Computed values

With PBE0@PBE, we obtain for FeOCl-type HfNCl a calculated electronic band gap of 4.01 eV. Measurements on HfNCl (β, R-3m) find a band gap of 3.5 eV (indirect, approximate).

With PBE, we obtain for the (001) CoPtNi surface [P2/m] (6.4 Å slab) a calculated electronic band gap of 0.00 eV.

With PBE+D3(BJ), we obtain for a 2D slab of ordered MoSe1.5Te0.5 [Pmc21] (1-layer slab) a calculated electronic band gap of 1.38 eV. In the lab, MoSe1.5Te0.5 (alloy, P63/mmc) shows an optical gap of 1.42 eV (1 layer, photoluminescence peak).

With LDA, we obtain for Sb2S3 [Pnma] a calculated electronic band gap of 1.04 eV. In the lab, it shows a band gap of 1.72 eV (stibnite).

Calculations on the (100) BaSrHf2O6 surface [I-42m] (8.8 Å slab) with PBE (remark: doubtful) yield a calculated electronic band gap of 3.46 eV.

Calculations on MoSSe [P63mc] with PBE yield a calculated electronic band gap of 0.68 eV. Experiment gives MoSSe (P3m1) an optical gap of 1.78 eV (film, 1 layer, 0 K, photoluminescence of the neutral exciton).

Calculations on the (10-10) Li5Mg surface [P-62m] (4.6 Å slab) with RPBE yield a calculated electronic band gap of 0.00 eV.

Calculations on the (100) Au5CuSn6 surface [C2/m] (6.6 Å slab) with r2SCAN yield a calculated electronic band gap of 0.00 eV.

With PBEsol, we obtain for Ni6AlSb [Pmm2] a calculated electronic band gap of 0.00 eV.

With PBE+D3(BJ), we obtain for ordered Sb2Se0.5Te2.5 [P2/m] a calculated electronic band gap of 0.00 eV.

Calculations on Ga2AlP2Sb [I-4m2] with HSE06@PBE yield a calculated electronic band gap of 1.14 eV.

Calculations on the (11-20) surface of InGaN2 [P3m1] (8.4 Å film) with HSE06@PBE yield a calculated electronic band gap of 1.71 eV. Measurements on In0.5Ga0.5N (alloy, wurtzite, P63mc) find a band gap of 1.75 eV (film, 295 K, optical absorption).

Calculations on CaSn3S4 [Pm-3m] with PBEsol yield a calculated electronic band gap of 0.00 eV.

Calculations on KHgSb [P63/mmc] with revPBE+D3(BJ) yield a calculated electronic band gap of 0.00 eV. Experiment gives it a band gap of 0.2 eV (roughly, an indirect gap, at 10 K, by angle-resolved photoemission, on a single crystal).

Calculations on Bi4SeS4Te [Cm] with HSE06 yield a calculated electronic band gap of 0.91 eV.

With GLLB-SC, we obtain for LiAlO2 [P41212] a calculated electronic band gap of 8.33 eV.

With HSE06@PBE, we obtain for InGa2P2As [Imm2] a calculated electronic band gap of 1.19 eV.

With r2SCAN, we obtain for HfSnSi2O8 [I-4m2] a calculated electronic band gap of 3.21 eV.

With PBE, we obtain for the (11-20) β-NaS surface [P63/mmc] (8.9 Å slab) a calculated electronic band gap of 1.46 eV.

With PBE, we obtain for HfMoAs4 [Cm] a calculated electronic band gap of 0.00 eV.

Calculations on a 2D slab of ordered GaTe0.5S0.5 with HSE06@PBE yield a calculated electronic band gap of 1.64 eV.

Calculations on the (110) surface of WMoSi4 [C2/m] (5.9 Å film) with PBEsol yield a calculated electronic band gap of 0.00 eV.

Calculations on BiGaO3 [R3c] with HSE06 yield a calculated electronic band gap of 4.34 eV.

Calculations on a sheet of Sb4S3Te3 [Cm] (1 layer) with revPBE+D3 yield a calculated electronic band gap of 0.94 eV.

With LAK, we obtain for TaNbV2O10 [Pm] a calculated electronic band gap of 1.98 eV.

Calculations on a (110)-oriented film of SnPtTe4 (parent-cubic {100} orientation, thickness of about 11 Å, with replacement of the outermost platinum by hafnium) with HSE06 yield a calculated electronic band gap of 0.54 eV.

With PBE, we obtain for SnPb3SeS3 [Pm-3m] a calculated electronic band gap of 0.00 eV.

Calculations on MgAg3 [I4/mmm] with PW91 yield a calculated electronic band gap of 0.00 eV.

With HSE06@PBE, we obtain for CdHgS2 [R3m] a calculated electronic band gap of 1.08 eV.

Calculations on the (010) ordered AlP0.25As0.75 surface [Cm] (6.0 Å slab) with PBE0@PBE yield a calculated electronic band gap of 2.49 eV.

With LDA, we obtain for CSi11 [C2] (remark: doubtful: it relaxed to a cell whose proportions differ from the given one's by over 8%) a calculated electronic band gap of 0.22 eV.

Calculations on BaSrTiSnO6 [F-43m] with HSE03 yield a calculated electronic band gap of 4.67 eV.